Sc3Ru4Zn (R-3m)
functional: DFT (PBEsol)
cell volume per atom: 15.2 Å3/atom

Ti4PtNiAl6 (Imm2)
functional: EAM (force field)
remark: without LO-TO splitting
top zone-centre optical mode: 305 cm^-1

Cu2GeS3 (Cm)
functional: DFT (PBEsol)
cell volume per atom: 18.2 Å3/atom

BaNbS3 (Pm-3m), +0.5% equibiaxial strain in (001)
functional: DFT (r2SCAN)
cell volume per atom: 23.3 Å3/atom

BaPtBiO6 (P-31c)
functional: DFT (r2SCAN)
formation enthalpy: -1.34 eV per atom

Na2TcF6 (P-3m1)
functional: RPA@r2SCAN
formation enthalpy: -2.44 eV per atom

LuNi7O12 (Im-3)
functional: DFT (r2SCAN)
cell volume per atom: 9.1 Å3/atom

NaLi2AgI4 (I-4)
functional: hybrid DFT (HSE06)
density: 3.725 g cm⁻³
mean nearest-neighbour (NN) spacing: 2.822 Å

Hf5Mo2 (I4/mmm)
functional: OFR2
D(E) averaged from about 0.2 eV below to about 0.2 eV above EF: 1.185 states/eV per atom

La4RuAg3 (Pmm2)
functional: DFT (r2SCAN)
K0: 54 GPa

La2Pd4As3Sb (P-4m2)
functional: PET-OMat-S (machine-learned potential)
lowest Γ-point phonon frequency excluding acoustic modes (imaginary reported as negative): 26.78 cm^-1

ZrPtPb (F-43m)
functional: DFT (PBEsol)
K0: 136 GPa

CsRb2MnO4 (I-42m), at 0.5 GPa
functional: DFT (PBEsol)
net spin moment: 0.25 Bohr magnetons per atom

orthorhombic MgSiN2 (Pna2_1)
functional: BLYP+D3
calculated min. direct gap: 4.942 eV
expt.: MgSiN2 (Pna21): smallest direct gap = 6.35 eV (film, optical transmittance)

ordered CdS0.75Te0.25 (C2/m)
functional: PET-OMat-S (machine-learned potential)
Hill shear modulus: 25.62 GPa
VRH Young's modulus: 66.67 GPa
isotropic Poisson ratio (VRH): 0.301
polycrystalline longitudinal elastic wave velocity vl: 3.845 km/s
polycrystalline shear wave velocity: 2.052 km/s
ΘD (elastic): 240.1 K

SrAg3 (Pmmn)
functional: SOGGA
D(E) averaged from about 0.2 eV below to about 0.2 eV above EF: 0.366 states/eV per atom
relative total energy (R-3m phase taken as zero): -8.55 meV per atom

MgNi6Ga (P4/mmm)
functional: hybrid DFT (HSE06)
elastic constant C13: 130.4 GPa
elastic constant C33: 205.1 GPa
elastic constant C44: 114.8 GPa
largest local spin magnetic moment μ_spin: 0.628 Bohr magnetons
isotropic Poisson ratio (VRH): 0.307
polycrystalline longitudinal elastic wave velocity vl: 5.518 km/s

Ga2AlP2As (I4/mmm), in the unit cell of In2AlP2As
functional: DFT (r2SCAN)
D(E) averaged from about 0.2 eV below to about 0.2 eV above EF: 0.554 states/eV per atom

La2RhPdB2N2 (C2)
functional: PET-OMat-S (machine-learned potential)
cell volume per atom: 14.4 Å3/atom

ZrTaC2 (P-3m1)
functional: PET-OMat-S (machine-learned potential)
elastic constant C44: 198.9 GPa
isotropic Poisson ratio (VRH): 0.218
polycrystalline longitudinal elastic wave velocity vl: 6.996 km/s
polycrystalline shear wave velocity: 4.200 km/s
ΘD (elastic): 602.9 K

B6As (R-3m), +1.5% shear strain between [0001] and [11-20]
functional: PET-MAD-S 1.6 (machine-learned potential)
strain energy Es: 0.979 meV per atom
stress in shear: 2.257 GPa

CrTe2 (C2/m), parallel magnetic moments
functional: WC
net spin moment: 0.81 Bohr magnetons per atom
expt.: CrTe2 (P-3m1): saturation moment per atom = 0.5667 μB

NaYSSe (R3m), +4.5% shear strain between [0001] and [1-100]
functional: DFT (LDA)
calculated min. direct gap: 2.675 eV

Cd2FeHgTe4 (Pmm2)
functional: hybrid DFT (HSE06)
calculated band-gap energy: 1.51 eV

MoRu3Ni2 (Amm2)
functional: MACE-MPA-0 (machine-learned potential)
cell volume per atom: 13.3 Å3/atom

Cs2ScAlF4Cl4 (I4/mmm)
functional: SG4
cell volume per atom: 22.2 Å3/atom

Co2Pt3Ni2 (R3m)
functional: EAM (force field)
lowest Γ-point phonon frequency excluding acoustic modes (imaginary reported as negative): 37.48 cm^-1

Pd (Im-3m)
functional: LAK
D(E) averaged from about 0.2 eV below to about 0.2 eV above EF: 1.393 states/eV per atom
average vF: 4.272 10⁵ m/s

C6H4BrNO (P21), at 4 GPa
functional: rVV10
cell volume per atom: 9.7 Å3/atom
expt.: C6H4BrNO (P21) at ambient pressure: volume = 11.84 Å³/atom (100 K, diffraction)

CdSe (R-3m), in the unit cell of CdTe
functional: HSE06+D3
calculated band-gap energy: 1.45 eV
expt.: unstrained CdSe (hexagonal (α)): band gap = 1.7 eV (direct)

Ni2In-type SrF2 (P63/mmc), at 6 GPa
functional: DFT (PBEsol)
calculated band-gap energy: 6.44 eV

L10 TiAl, +2.25% uniaxial deformation along [110], cell otherwise fixed
functional: DFT (LDA)
D(E) averaged from about 0.2 eV below to about 0.2 eV above EF: 0.928 states/eV per atom
average vF: 3.615 10⁵ m/s
strain energy Es: 4.308 meV per atom
axial stress under uniaxial loading (tensile positive): 3.951 GPa